Calculated properties

[HISS] CaTiF6 [C2/m], (100) surface, 12.3 Å film: calculated band gap = 7.9 eV
[PBEsol+DMFT] Ni2PtTe3Se3 [R3, no. 146]: calculated band gap = 0.0 eV
[HSE06] AlCuNiZr [P-6m2, no. 187], (11-20) face, 10.3 Å thick layer: calculated band gap = 0.0 eV
[HSEsol] Fr2Se [Fm-3m, no. 225], (110) face, 8.9 Å thick layer: calculated band gap = 1.7 eV
[HSE06] La2Pd2Sn, (100) film, about 12 Å thick (on the ordered crystal's own axes), with Lu for the outermost La: calculated band gap = 0.0 eV
[HSE06] Te2SeSO8 [Cm]: calculated band gap = 4.1 eV
[rMS-RPBEl] Fe2La2P2N [C2/m, no. 12], (110) face, 10.4 Å thick layer: calculated band gap = 0.0 eV
[PBEsol] Ag3Cu2 [P4/mmm], (110) surface, 8.0 Å film: calculated band gap = 0.0 eV
[HSE06] K4NaAt5 [R-3m], (11-20) surface, 7.5 Å film: calculated band gap = 3.4 eV
[HSE06] Al2AuBaGe [I4mm, no. 107], (100) face, 6.6 Å thick layer: calculated band gap = 0.0 eV
[r2SCAN] TaNbWMo [F-43m]: calculated band gap = 0.0 eV
[r2SCAN] Cu3AgPd2 [P4/mmm, no. 123], (101) face, 8.5 Å thick layer: calculated band gap = 0.0 eV
[HSE06+D3(BJ)] GeP [R-3m, no. 166], two-dimensional (2D) nanosheet, 4 monolayers: calculated band gap = 0.6 eV [observed: bulk GeP (C2/m): band gap = 0.9 eV]
[WC] MoNb [Pm-3m, no. 221], (110) face, 13.6 Å thick layer: calculated band gap = 0.0 eV
[HSE06] GaPt2YGe [P4/nmm, no. 129], (100) face, 4.1 Å thick layer: calculated band gap = 0.0 eV
[r2SCAN+SOC] Ir5Mo [C2/m, no. 12], (100) face, 12.2 Å thick layer: calculated band gap = 0.0 eV
[MVS] CrSrO4 [Imma, no. 74]: calculated band gap = 3.0 eV [observed: CrSrO4 (monazite-type, P21/c): band gap = 2.45 eV (optical absorption)]
[PBEsol] SnRu [Pm-3m, no. 221], (110) face, 13.6 Å thick layer: calculated band gap = 0.0 eV
[HSE06] Nb2Zr3N5 [C2/m, no. 12], (100) face, 18.4 Å thick layer: calculated band gap = 0.0 eV
[r2SCAN] Ra2TeH2, (101) surface slab, around 8 Å in thickness, indices relative to the ordered structure's axes, outermost H exchanged for F: calculated band gap = 2.1 eV
[HSE03] Ni2AuCu8, (001) film, about 11 Å thick (on the ordered crystal's own axes), with Ag for the outermost Cu: calculated band gap = 0.0 eV
[r2SCAN+rVV10] TaRhNiZn [I-4m2], (100) surface, 5.8 Å film: calculated band gap = 0.0 eV
[HSE06+D3(BJ)] RhPoAt [C2/m, no. 12], two-dimensional (2D) nanosheet, 1 layer thick: calculated band gap = 1.3 eV
[HISS+SOC] InZnCsP2 [C2/m, no. 12], (100) face, 13.3 Å thick layer: calculated band gap = 1.6 eV